Simulation summary

chalcopyrite InCuSe2 (I-42d); r2SCAN+rVV10; volume 24 Å³ per atom [experiment: volume 24.26 Å³/atom (diffraction)]
trigonal ordered Hg0.5Zn0.5Se(11-20) slab (P3m1), film thickness 4.1 Å; HSE06 hybrid DFT; theoretical band gap 2.9 eV
Fe3CoNi2 (P4/mmm), Ru substituting for Fe (next to 4 Fe and 8 Ni), under +1% of biaxial strain in the (001) plane, 16.7% Ru; GGA-PBE; lattice constant a 2.542 Å; lattice constant c 10.71 Å; mean distance from the doped site to its 12 nearest neighbours 2.562 Å; change in volume per atom 1.307 %
tetragonal InCuTe2 (P-4m2), free-standing 2D crystal, 2-layer slab; r2SCAN+D3(BJ); ionization potential 4.6 eV
orthorhombic ordered In0.5Ga0.25Al0.25Sb0.75As0.25 (Pmm2); DFT-LDA; longitudinal speed of sound in a polycrystal 4.033 km/s; transverse speed of sound in a polycrystal 2.204 km/s; elastic Debye temperature 237.2 K
rhombohedral InTe (R3m), free-standing 2D crystal, 2-layer slab; PBEsol+D3(BJ) (remark: doubtful); electron affinity 3.9 eV
TiO2(B), (110) face, film thickness 3.6 Å; Buckingham (force field); surface energy 1.1 J/m² [experiment: TiO2 (rutile, P42/mnm): mean surface energy 2.2 J/m² (surface enthalpy)]
trigonal MnSiSb2 (P3m1); PET-OMat-S (machine-learned potential); lowest optical phonon at the zone centre (negative if imaginary) 21.01 cm⁻¹
cubic FeTi(110) slab (Pm-3m), film thickness 4.1 Å; r2SCAN+rVV10; work function 4.4 eV
cubic AlAgRuTi(110) slab (F-43m), film thickness 8.9 Å; GGA-PBE; theoretical band gap 0.0 eV
cubic W(111) slab (Im-3m), film thickness 4.6 Å; GGA-PBE (remark: doubtful); density of states within about 0.2 eV of the Fermi level 0.597 states/eV per atom
WMo3S8 (P-6m2), neutral Mo vacancy (site 1 of 2), 48-atom cell, from the pure elements; PET-OMat-S (machine-learned potential) (remark: doubtful: it includes the strain energy of another functional's geometry); formation energy 6.3 eV